Computed values

* NaInSn in Pnma, no. 62: r2SCAN meta-GGA atomic volume 28 A^3/atom
* Na4MnN3 in C2/m: r2SCAN meta-GGA ΔEf -0.3 eV per atom
* CrSCl in Pmmn, no. 59: r2SCAN+rVV10 (remark: the magnetic order is undecided) maximum on-site magnetic moment 2.76 Bohr magnetons, magnetization 0.58 T, FM stabilisation energy against the most favourable competing order 0.0 meV per magnetic atom
* Fe2MnSn in Cmcm, no. 63: r2SCAN meta-GGA calculated density 8.13 g/cm³, energy relative to competing phases 69 meV per atom, cohesive energy (E_coh) 3.91 eV per atom, total DOS at the Fermi energy 0.76 per eV per atom
* LiNi2P2 in I4/mmm, no. 139: r2SCAN meta-GGA calculated density 4.85 g/cm³, energy relative to competing phases -13 meV per atom, cohesive energy (E_coh) 4.18 eV per atom, total DOS at the Fermi energy 0.48 per eV per atom
* RbFeCl3 in Imm2, no. 44: DFT (PBE) maximum on-site magnetic moment 3.43 Bohr magnetons, magnetization 0.00 T, FM stabilisation energy against the most favourable competing order -9 meV per magnetic atom [measured: RbFeCl3 (P63/mmc): ordered moment 2 μB (for Fe, 1.6 K, neutron powder diffraction)]
* MgAlB2 in R3m, no. 160: r2SCAN meta-GGA net magnetization 0.0 μB per atom
* CoPO4 in C2221, no. 20: a study of an altermagnet's splitting in HSE06 (with r2SCAN+U's k-mesh correction) (remark: from a coarse k-mesh) mean altermagnetic spin-splitting energy calculated with the HSE06 hybrid functional 0.035 eV